First-principles data

crystal	space group	case	functional	remark	result	experiment
BaSiN$_{2}$	I$\bar{4}$2d	+0.8% equibiaxial strain in (110)	DFT (r2SCAN)	-	E$_{strain}$ 0.909 meV per atom; mean biaxial stress (tension positive) 1.248 GPa	-
KRbCaZn$_{2}$Se$_{4}$	Cm	-	DFT (PBEsol)	without LO-TO splitting	maximum zone-center phonon frequency (no LO-TO splitting) 247 cm^-1	-
Y$_{2}$SiTe	P4/mmm	-	r2SCAN+SOC	-	mean atomic volume 27 Å^3/atom	-
ordered In$_{0.5}$Ga$_{0.5}$N	P$\bar{4}$m2	at 5 gigapascals	hybrid DFT (HSE06)	-	calculated E$_{g}$ 1.5 eV	In0.5Ga0.5N (alloy, wurtzite, P63mc): band gap 1.75 eV (film, 295 K, optical absorption)